formula & symmetry & case & expt. & theory & remark & result \\
\hline
Hf3ZrO8 & P-42m & -2.25% biaxial strain in the (001) plane & - & PBE & - & electron effective mass 1.05 m_e \\
Ga3PAs2 & Imm2 & +3.38% shear strain between [010] and [100] & - & PBEsol & - & mean distance to the nearest neighbour 2.388 Å; shortest distance from As to its first shell of neighbours 2.439 Å; longest distance from As to its first shell of neighbours 2.450 Å \\
ClCuGaP & Pmm2, orthorhombic & - & - & LDA & doubtful: it includes the strain energy of another functional's geometry & formation energy -0.2 eV/atom \\
InO3Y & P3m1, trigonal & in the unit cell of LaYO3 & unstrained InO3Y (hexagonal, P63cm): static permittivity 10 (298 K, impedance analysis) & PBEsol & doubtful & static dielectric constant 112 \\
Ga2SeTe & Cm, monoclinic & - & - & optB88-vdW & - & volume 29 Å³/atom \\
CuF & P63mc & - & - & PBEsol & doubtful: the gap is so narrow that the bands may be crossed or inverted & computed smallest direct gap 0.414 eV \\
Zn4SSe2Te & P3m1 & +2.4% biaxial strain in the (0001) plane, other dimensions held & - & HSE06@PBE & - & computed band gap 1.2 eV \\
O2Si & P6_222, hexagonal & - & shear modulus 41.5 GPa (beta quartz), Young's modulus 99.1 GPa (beta quartz), Poisson's ratio 0.194 (high quartz, high-temperature phase), longitudinal speed of sound 6.964 km/s (β-quartz, single crystal, 1000 K, Hill average from single-crystal constants, resonance), transverse speed of sound 4.015 km/s (β-quartz, single crystal, 1000 K, Hill average from single-crystal constants, resonance) & SevenNet-0 (machine-learned potential) & - & shear modulus (Hill average) 33.34 GPa; Young's modulus (Hill average) 92.27 GPa; energy relative to the Pna21 structure 11.61 meV/atom; Poisson's ratio (Hill average) 0.384; longitudinal speed of sound in a polycrystal 8.637 km/s; transverse speed of sound in a polycrystal 3.749 km/s \\
HfSe6SnZr & - & freestanding sheet & - & r2SCAN+SOC & - & computed smallest direct gap 0.828 eV \\
MoO5Zr & Pm, monoclinic & +2% (010) biaxial strain & - & PBEsol & - & hole mass (harmonic mean over directions) 1.901 m_e; energy relative to the unstrained cell 9.414 meV/atom; mean in-plane stress, positive in tension 5.532 GPa \\
MoO3 & - & freestanding sheet, in-plane uniaxial ε = +1%, ⊥ shortest lattice translation & - & PBE & - & ionization potential 8.6 eV \\
Fe4Co3Pd & Im-3m & - & - & LDA & - & density of states within about 0.2 eV of the Fermi level 1.218 states/eV per atom; spin polarisation near the Fermi level -74.71 %; largest spin moment on one atom 2.663 μB \\
Mn6Ga2CN & P4/mmm & -0.75% uniaxial strain along [001] & - & PBE & - & lattice constant a 3.796 Å; lattice constant c 7.525 Å; density 7.581 g/cm³; mean distance to the nearest neighbour 2.040 Å; shortest distance from Mn to its first shell of neighbours 1.866 Å; longest distance from Mn to its first shell of neighbours 1.898 Å \\
Ba2IrO6Sr & Fm-3m, cubic & [001] axis strained uniaxially by -3% & - & PBEsol & not the ground state; doubtful & magnetic moment 0.3 μB/atom \\
Si7Sn & P3m1, trigonal & - & - & WC & - & density of states within about 0.2 eV of the Fermi level 0.074 states/eV per atom \\
Co2FeMg & Fm-3m & - & - & SevenNet-0 (machine-learned potential) & - & longitudinal speed of sound in a polycrystal 5.937 km/s; transverse speed of sound in a polycrystal 2.739 km/s; elastic Debye temperature 396.6 K \\
Cd7GeV & Cmmm, orthorhombic & - & - & PBE & - & volume 22 Å³/atom \\
AgInTe2 & R-3m, rhombohedral & - & AgInTe2 (I-42d): volume 33.02 Å³/atom (diffraction) & SevenNet-l3i5 (machine-learned potential) & - & volume 28 Å³/atom \\
51R-SiC & R3m & +0.8% biaxial strain in the (0001) plane & - & Tersoff (force field) & - & energy relative to the unstrained cell 2.419 meV/atom; mean in-plane stress, positive in tension 4.607 GPa \\
Hg3PbSe2Te2 & Cm, monoclinic & - & - & MACE-MPA-0 (machine-learned potential) & - & formation energy -0.2 eV/atom \\
GeMgSe2 & P3m1, trigonal & - & - & PET-MAD-S 1.6 (machine-learned potential) & without LO-TO splitting & highest zone-center phonon 228 cm-1 \\
Co3FeLa4Si4 & I-42m, tetragonal & - & - & PBEsol & - & density 6.540 g/cm³; mean distance to the nearest neighbour 2.537 Å; lattice constant a 5.619 Å; lattice constant c 14.48 Å; mean distance from the Co site to its 4 nearest neighbours 2.300 Å \\
B2 TiZn & - & - & a = 3.146 Å (B2 (CsCl type)) & PBEsol & - & density 6.303 g/cm³; mean distance to the nearest neighbour 2.686 Å; lattice constant a 3.101 Å; mean distance from the Ti site to its 8 nearest neighbours 2.686 Å \\
Cs2F6Ge & Fm-3m, cubic & in the unit cell of Cs2SiF6 & unstrained Cs2F6Ge (Fm-3m): highest zone-centre phonon 614 cm⁻¹ (powder, Raman) & PET-MAD-S 1.6+D3(BJ) (machine-learned potential) & without LO-TO splitting & highest zone-center phonon 588 cm-1 \\